DFT results

| crystal | symmetry | system | functional | remark | result | experiment |
|---|---|---|---|---|---|---|
| Rb2GeF4Br2 | I4/mmm | - | r2SCAN | - | calculated minimum direct band gap 4.575 eV | - |
| GeSi2 | P3m1 | +2.4% uniaxial strain along [0001] | HSE06 | - | calculated minimum direct band gap 2.060 eV | - |
| Mg2CdZnO4 | R3m | +3% uniaxial strain along [0001], other dimensions held | HSE06 | - | calculated minimum direct band gap 2.818 eV | - |
| CaIrO3-type magnesium metagermanate | - | +2.25% uniaxial strain along [010], other dimensions held | HSE06 | - | calculated minimum direct band gap 4.551 eV | unstrained MgGeO3 (Pbca): optical gap = 5.68 eV (polycrystal, 295 K, diffuse reflectance) |
| Ca3GeO | Imma | +0.75% biaxial strain in the (001) plane | HSE06 | - | calculated minimum direct band gap 0.604 eV; E_strain 1.061 meV per atom; average in-plane stress (σxx + σyy)/2 (tensile > 0) 1.058 GPa | unstrained Ca3GeO (Imma): band gap = 0.8 eV (powder, diffuse reflectance) |
| LiTlO2 | P3m1 | - | mTASK | - | calculated minimum direct band gap 2.262 eV | - |
| RaSnF6 | R-3 | - | TASK | - | calculated minimum direct band gap 7.928 eV | - |
| KCaCO3F | P-6m2 | - | evGW0@r²SCAN | - | calculated minimum direct band gap 7.428 eV | - |
| K3NbSe4 | I-43m | - | HSE06 | - | calculated minimum direct band gap 2.577 eV; hole effective mass (harmonic mean over directions) 1.004 m_0 | - |
| Zn4STe3 | R3m | - | DD-PBE0+SOC | - | calculated minimum direct band gap 1.013 eV | - |
| RbAgNa2SeS | Imm2 | - | HSE06 | - | calculated minimum direct band gap 1.495 eV; hole effective mass (harmonic mean over directions) 0.653 m_0 | - |
| BaAgP | P-6m2 | - | PBEsol | doubtful: the gap is so narrow that the bands may be crossed or inverted | calculated minimum direct band gap 0.732 eV | - |
| InGaN2 | R3m | +2% biaxial strain in the (0001) plane | r²SCAN0 | - | calculated minimum direct band gap 2.082 eV | In0.5Ga0.5N (alloy, wurtzite, P63mc): band gap = 1.75 eV (film, 295 K, optical absorption) |
| Ge (germanium) | - | - | HSE06 | - | calculated minimum direct band gap 0.773 eV | - |
| RbAgH2I4 | I222 | - | HSE06 | - | calculated minimum direct band gap 4.007 eV | - |
| Lu2Sc3In2N7 | R3m | - | RS-DDH+SOC | - | calculated minimum direct band gap 2.129 eV | - |
| CdSc2SiN4 | I-42m | at 10 GPa | HSE06 | - | calculated minimum direct band gap 4.202 eV | - |
| Sc5GaN6 | Pmmm | - | DD-RSH-CAM | - | calculated minimum direct band gap 1.529 eV | - |
| CdPb2S3 | Immm | on the lattice of MgPb2S3 | r2SCAN | - | calculated minimum direct band gap 1.452 eV | - |
| RhVO4 (rhodium vanadate) | I41md | - | HSE06 | - | calculated minimum direct band gap 1.385 eV | - |
| K2AlF5 | P4/mmm | - | r2SCAN | - | calculated minimum direct band gap 7.481 eV | - |
| CuTlGeS4 | I-4 | on the lattice of CuInGeS4 | PBEsol | - | calculated minimum direct band gap 0.572 eV | - |
| paraelectric barium aluminate | - | - | HSE06 | - | calculated minimum direct band gap 5.765 eV | BaAl2O4 (P63): optical gap = 6.5 eV (roughly, at 10 K, by ultraviolet excitation spectroscopy, on a powder) |
| Be2SnSiAs4 | I-4 | +1.6% biaxial strain in the (110) plane, other dimensions held | HSE06 | - | calculated minimum direct band gap 1.634 eV; E_strain 6.067 meV per atom; average in-plane stress (σxx + σyy)/2 (tensile > 0) 2.873 GPa | - |
| CaSb2ZrO6 | R3 | - | HSEsol | - | calculated minimum direct band gap 4.478 eV | - |
| GeSe (germanium selenide) | Pmn21 | - | HSE06 | - | calculated minimum direct band gap 1.112 eV | GeSe (orthorhombic layered, Pnma): smallest direct gap = 1.21 eV (300 K, photoreflectance) |
| MgZn3S4 | P-43m | -4.5% biaxial strain in the (001) plane | GW (G₀W₀@r²SCAN) | - | calculated minimum direct band gap 3.932 eV | Zn0.75Mg0.25S (alloy, P63mc): band gap = 3.95 eV (film, 300 K, optical transmission) |
| Pb2Hg3Te5 | I-4m2 | on the lattice of Cd2Hg3Te5 | GW (G₀W₀@r²SCAN) | - | calculated minimum direct band gap 1.142 eV | - |
| Sr3CaO4 | Pm-3m | - | PBEsol | - | calculated minimum direct band gap 3.211 eV | - |
| AuGaTe2 | P1 | +1% biaxial strain in the (001) plane, other dimensions held | HSE06+D3(BJ) | - | calculated minimum direct band gap 1.326 eV | - |
| IrPTe | Pca21 | - | HSE06 | - | calculated minimum direct band gap 2.097 eV | - |
| PbTiF6 | Fm-3m | on the lattice of CaTiF6 | MVS | - | calculated minimum direct band gap 2.723 eV | - |